DFT results

DFT (PBE) run on gamma-TeO₂(010) slab, t_film = 7.7 Å finished: calculated smallest direct gap = 3.132 eV [experiment: bulk TeO2 (alpha-TeO2 (paratellurite), P41212): smallest direct gap 3.79 eV (powder, diffuse reflectance spectroscopy)]
DFT (r2SCAN) run on Al3P2As [Imm2], (010) surface, 11.8 Å film finished: ionization potential = 5.74 eV
DFT (PBEsol) run on CdAs₂O₆(112̄0) slab [P3̄1m, trigonal], t_film = 7.3 Å finished: surface energy = 1.14 J/m²
r²SCAN+D3(BJ) run on Cd₂Sn₂As₃P [C2, monoclinic] (remark: doubtful: it includes the strain energy of another functional's geometry) finished: formation energy = -0.17 eV per atom
r²SCAN+D3(BJ) run on Mo₄Se₅S₃ [Cm, monoclinic], P_Se (site 2 of 5), with 10% phosphorus finished: lattice constant a = 25.74 Å, lattice constant b = 3.256 Å, lattice constant c = 5.635 Å, mean distance from the doped site to its 3 nearest neighbours = 2.395 Å, change in volume per atom = -1.543 %
PET-OMAD-S (machine-learned potential) run on ε-Cu₃Sn [Pmmn, orthorhombic] finished: volume = 13.8 Å³ per atom [experiment: volume 14.05 Å³/atom (diffraction)]
DFT (PBE) run on Co(110) slab [Fm3̄m, cubic], t_film = 6.2 Å finished: work function = 4.50 eV [experiment: Co (fcc, Fm-3m): work function 5 eV]
DFT (PBEsol) run on LaCe₂Ir₉ [R3m, rhombohedral] finished: volume = 17.7 Å³ per atom
PET-OMat-S (machine-learned potential) run on B₂AlP₂As(112̄0) slab [P3m1, trigonal], t_film = 5.2 Å finished: surface energy = 0.96 J/m²
revPBE run on Ni2GeSi [Pmc21], (010) surface, 11.3 Å film (remark: doubtful: it includes the strain energy of another functional's geometry) finished: surface energy = 1.86 J/m²
DFT (PBE) run on PtNiSi2 [Pmn21], (100) surface, 7.0 Å film finished: mean distance to the nearest neighbour = 2.320 Å, distance between the film's outermost nuclei = 5.289 Å, shortest distance between two atoms = 2.245 Å
PET-OMAD-S (machine-learned potential) run on Ta₂WMo₂ [C2/m, monoclinic] (remark: without LO-TO splitting) finished: highest zone-center phonon frequency = 229 cm⁻¹
DFT (PBEsol) run on GaSBr, As_S in a sheet, with 25% arsenic finished: calculated gap between filled and empty levels = 0.000 eV, calculated widest gap near the Fermi level = 0.236 eV
DFT (PBE) run on SrFe₂As₂(101) slab [I4/mmm, tetragonal], t_film = 7.4 Å (remark: doubtful: it includes the strain energy of another functional's geometry) finished: surface energy = 1.25 J/m²
DFT-LDA run on SnS2 [I-42d], (110) surface, 7.6 Å film finished: electron affinity = 5.14 eV [experiment: SnS2 (P-3m1): electron affinity 4.16 eV (single crystal, 300 K, slight surface contamination, possible band bending, XPS and IPES)]
DFT (PBEsol) run on Ge3Si3N8 [C2] finished: mean distance from Si to its 4 nearest neighbours = 1.750 Å